Simulation summary

In experiments on BiVO4 (Pbcn), the volume is 13.51 Å³/atom (diffraction). With GGA-PBE, we obtain for BiVO₄ in C2 a volume of 33.3 Å3/atom.